Simulation summary

Formula & Space group & Case & Theory & Volume [Å³ per atom] & observed \\
\hline
delafossite AgInO2 & R-3m & +2.4% uniaxial strain along [1-100] & optB86b-vdW & 15.1 & unstrained AgInO2 (R-3m): volume = 14.63 Å³/atom (diffraction) \\
Al₆Ge₅ & R-3c & - & MACE-MPA-0 (machine-learned potential) & 20.7 & - \\
Ti₄CN₃ & Cmmm & - & PBEsol & 9.4 & - \\
Sn₃InN & Pm-3m & - & r2SCAN+rVV10 & 21.9 & - \\